Within LDA, BiTeS [C2/m] (remark: without LO-TO splitting) is found to have an ω_max(Γ) of 192 cm⁻¹.
Within SevenNet-l3i5 (machine-learned potential), Nb₂V₃Fe [R3̄m] is found to have a Voigt–Reuss–Hill shear modulus of 31.44 GPa, a Hill Young's modulus EH of 89.15 GPa, an elastic stiffness constant C11 of 254.2 GPa, an elastic stiffness constant C12 of 164.8 GPa, an elastic stiffness constant C13 of 148.1 GPa and an elastic stiffness constant C33 of 210.4 GPa.
Ba2Mg3Al [R-3m] was studied in SevenNet-0 (machine-learned potential), where its volume per atom equals 31.1 Å³/atom. Experiment gives Ba2Mg3Al (P63/mmc) a volume of 29.41 Å³/atom (293 K, diffraction).
Within HSE12, Sr2LuWO6 [C2/m] is found to have a lowest ω_opt(Γ) (< 0 if imaginary) of 89.01 cm⁻¹.